Cu3TaAs2I2 [Cmm2], ε_biax = +1.5% in the (010) plane, all other strains zero by PW91 -> conduction-band effective mass 1.32 m_e
Ta3NbC4 [I4/mmm] by PET-MAD-S 1.6 (machine-learned potential) -> polycrystalline shear modulus in the Voigt-Reuss-Hill approximation 138.8 GPa, Young's modulus E in the Hill approximation 351.8 GPa, C11 600.0 GPa, C12 78.48 GPa, C13 76.86 GPa, C33 603.3 GPa
Ga3AlPAs3 [Amm2], -0.8% uniaxial strain parallel to [010] by PET-OMAD-S (machine-learned potential) -> energy relative to the unstrained structure 0.450 meV atom⁻¹, stress along the uniaxial loading direction (positive for tension) -0.819 GPa
Zn5Se4Te [I-4m2], +1.5% shear strain between [110] and [001] by PBEsol -> hole effective mass mh* harmonically averaged over directions 0.217 m_e, energy relative to the unstrained structure 0.620 meV atom⁻¹, σ_shear 0.558 GPa
TaW2 [Fmmm] by SevenNet-l3i5 (machine-learned potential) -> atomic volume 16.8 Å³ per atom
Nb2CN [Pm], -1% biaxial strain parallel to (100) by r2SCAN (remark: doubtful: the k-mesh, or the interpolation on it, may be too coarse) -> d_min(Nb–first shell) 2.109 Å
NaY2FeO6 [R-3] by mBJ -> conduction-band effective mass 2.79 m_e
PdNi6Al [P4/mmm], +1.6% biaxial strain parallel to (001) by PBEsol -> electronic density of states near the Fermi level (within about 0.2 eV) 1.297 states/eV per atom, electron spin polarization in an energy window around EF -59.12 %, maximum local spin moment 0.526 Bohr magnetons, energy relative to the unstrained structure 3.447 meV atom⁻¹, ⟨σ∥⟩ (tension positive) 3.268 GPa
Th2Al [I4/mcm] by PBEsol -> lowest zone-centre optic mode frequency (negative when imaginary) 71.40 cm⁻¹
wurtzite CdS [P63mc] by PBEsol (remark: without LO-TO splitting) -> top zone-centre optical mode 295 cm⁻¹; vs experimental value: CdS (F-43m): highest zone-centre phonon = 246 cm⁻¹ (film, 4.1 nm, 100 K, in situ resonant Raman)
SnSi4Ge5 [I-4m2], -1% uniaxial strain along [110] by GFN1-xTB (tight binding) -> atomic volume 23.9 Å³ per atom
CSi3 [P3m1] by LAK -> electronic density of states near the Fermi level (within about 0.2 eV) 0.084 states/eV per atom
BaPbSn2O6 [Pmm2] by MS2 (remark: doubtful: it includes the strain energy of another functional's geometry) -> E_f -2.02 eV per atom
NbVW2 [Cm] by PBEsol -> electronic density of states near the Fermi level (within about 0.4 eV) 0.756 states/eV per atom, energy relative to the P2/m ordering with 50% unlike pairs -1.186 meV atom⁻¹
Ba6SiGeO10 [I-42m], +1% biaxial strain parallel to (110) by r2SCAN -> lattice parameter a 7.310 Å, c-axis lattice parameter 11.57 Å, D_calc 5.826 g/cm3, average nearest-neighbor distance ⟨dNN⟩ 2.140 Å, d_min(Si–first shell) 1.649 Å, distance from Si to its farthest first-shell neighbor 1.650 Å
half-Heusler TiPtSn [F-43m], -3% biaxial strain in the (001) plane by GW (G₀W₀@PBE) -> calculated smallest direct gap 1.825 eV